Simulation summary

crystal, space group, measured, theory, remark, result
beta-LiGaO2, -, "a = 5.406, c = 5.013 Å (on the paper's own axes)", RPBE, -, a 5.520 angstrom; b-axis lattice constant 6.526 angstrom; unit-cell parameter c 5.154 angstrom
orthorhombic LaFeO3, Pnma, "a = 5.564, b = 7.852, c = 5.554 Å (powder XRD, on the paper's own axes)", BEEF-vdW, -, a 5.676 angstrom; b-axis lattice constant 7.934 angstrom; unit-cell parameter c 5.587 angstrom
CsCl-type ScRh, -, a = 3.206 Å (CsCl type), optB88-vdW, -, a 3.217 angstrom
PbFe12O19, P63/mmc, "a = 5.88, c = 23.02 Å (magnetoplumbite (M-type), 298 K)", revPBE+D3, D3 may have made this false, a 5.870 angstrom; unit-cell parameter c 23.126 angstrom
CaI2, "P-3m1, No. 164", "a = 4.489, c = 6.964 Å (hexagonal)", optB86b-vdW, -, a 4.448 angstrom; unit-cell parameter c 6.958 angstrom
α-Gd, -, "a = 3.63, c = 5.78 Å (cph)", vdW-DF-cx, -, a 3.550 angstrom; unit-cell parameter c 5.663 angstrom
MgNi3C, "Pm-3m, No. 221", a = 3.812 Å (cubic anti-perovskite), LDA, -, a 3.732 angstrom
Ba3V2O8, R-3m, "a = 5.791, c = 21.321 Å (diffraction)", BLYP, -, a 5.954 angstrom; unit-cell parameter c 21.611 angstrom